First-principles data

RuMn₂Al₃ (P4/mmm, no. 123); r2SCAN meta-GGA (remark: doubtful); volume per atom: 13.6 Å3/atom
Lu₄InGaN₂ (P6̄m2, no. 187); DFT-LDA; density of states within about 0.2 eV of the Fermi energy: 0.493 states/eV per atom
Hf₆Sn₂As (P6̄2m, no. 189); GGA-PBEsol; volume per atom: 20.5 Å3/atom
rock-salt ScP (Fm-3m); BLYP; volume per atom: 19.7 Å3/atom; vs lab value: volume = 18.74 Å³/atom (diffraction)